DFT results

tetragonal Ca<sub>4</sub>AgZn (P4/mmm, No. 123) | DFT (LDA) | theoretical electronic band gap: 0.00 eV
HfTiNbGe (P4mm) | DFT-HSE06 | E<sub>form</sub>: -0.37 eV per atom
tetragonal ordered Cd<sub>0.4</sub>Zn<sub>0.6</sub>Se (I-4m2, No. 119) | DFT-r2SCAN | lowest optical-branch frequency at the BZ center (negative for an imaginary mode): 37.66 cm^-1 | κ<sub>l</sub>,avg (300 K): 6.372 W/m-K | in-plane (⊥ c) lattice thermal conductivity at room temperature: 7.172 W/m-K | Tr(κ<sub>L</sub>)/3 at room temperature with zero isotopic mass variance: 6.524 W/m-K
tetragonal Ba<sub>3</sub>Al<sub>2</sub>Zn (P4/mmm, No. 123) | HISS+SOC | theoretical electronic band gap: 0.00 eV
tetragonal CuNi<sub>2</sub>Co<sub>3</sub> (P4/mmm, No. 123) | DFT-PBEsol | bulk modulus B<sub>0</sub>: 222 GPa
tetragonal Cu<sub>2</sub>CaGeTe<sub>4</sub> (I-42m, No. 121), (100) biaxial strain, ε = -2.4% | HSE03 | theoretical direct band gap: 1.520 eV | total energy per atom referenced to zero strain: 4.007 meV atom⁻¹ | average in-plane stress (tensile positive): -0.874 GPa
In3BN2P2 (P-4m2), +0.75% biaxial strain in the (001) plane | TM | atomic volume: 16.7 Å³ per atom
MgZn2O3 (I-4m2), -2% biaxial strain in the (001) plane | rigid-ion Morse (force field) | atomic volume: 11.7 Å³ per atom
hexagonal Sc<sub>2</sub>N (P6<sub>3</sub>mc, No. 186), (11-20) biaxial strain, ε = +1.2% | DFT (LDA) | atomic volume: 15.5 Å³ per atom
monoclinic Mg<sub>2</sub>V<sub>2</sub>O<sub>7</sub> (magnesium pyrovanadate) (C2/m, No. 12), (100) biaxial strain, ε = -0.5% | DFT (LDA) | atomic volume: 11.7 Å³ per atom; vs expt.: unstrained Mg2V2O7 (P-1): volume 12.13 Å³/atom (diffraction)
tetragonal AgScS<sub>2</sub> (I-42d, No. 122) | DFT-HSE06 | E<sub>form</sub>: -1.30 eV per atom
tetragonal Si<sub>7</sub>C (P-4m2, No. 115), (001) biaxial strain, ε = -0.5% | MEAM (force field) | atomic volume: 17.5 Å³ per atom
orthorhombic Ti<sub>2</sub>MnB<sub>2</sub> (Cmmm, No. 65) | RPA@r²SCAN | E<sub>form</sub>: -0.74 eV per atom
tetragonal YTi<sub>5</sub>Al<sub>4</sub> (P4/mmm, No. 123), keeping the YSc<sub>5</sub>Al<sub>4</sub> lattice | DFT-r2SCAN | net magnetic moment μ: 0.57 μ_B/atom
monoclinic Sc<sub>2</sub>GaZr<sub>3</sub>N<sub>6</sub> (C2/m, No. 12) | DFT-r2SCAN | E<sub>form</sub>: -1.69 eV per atom
Al3Ga2PAs4 (Imm2) | optB88-vdW | atomic volume: 22.9 Å³ per atom
trigonal MgCd<sub>2</sub>Te<sub>3</sub> (P3m1, No. 156) | DFT-PBEsol (remark: doubtful) | ε<sub>∞</sub> (isotropic average): 7.623 | zero-frequency electronic refractive index (directional average): 2.761
tetragonal Al<sub>2</sub>GeSe (I-42d, No. 122), (001) biaxial strain, ε = +3% | DFT-PBEsol (remark: without LO-TO splitting) | highest-frequency Γ mode without LO–TO splitting: 370 cm^-1
cubic LiTiPdIn (F-43m, No. 216) | SCAN | conduction-band effective mass: 1.65 m₀
monoclinic Sn<sub>5</sub>GeSi<sub>3</sub>C (Cm, No. 8), (001) biaxial strain, ε = -3% | HSE12 | theoretical electronic band gap: 0.00 eV
zinc-blende ZnSe (F-43m, No. 216), uniaxial [001] strain of +3% | SOGGA | atomic volume: 22.3 Å³ per atom; vs expt.: unstrained ZnSe (F-43m): volume 22.76 Å³/atom (diffraction)
PbFCl-type LaSeF (P4/nmm) | SOGGA | harmonic average of the effective mass of holes over crystal directions: 0.442 m₀
trigonal VTiSiC<sub>3</sub> (P3m1, No. 156), pressure: 1.5 GPa | PET-OMat-S (machine-learned potential) | atomic volume: 11.7 Å³ per atom
Mg3Ca (Fm-3m) | optB88-vdW | electronic DOS in a window of about ±0.2 eV centered on the Fermi energy: 0.604 states/eV per atom | mean carrier speed at the Fermi energy: 6.214 10⁵ m/s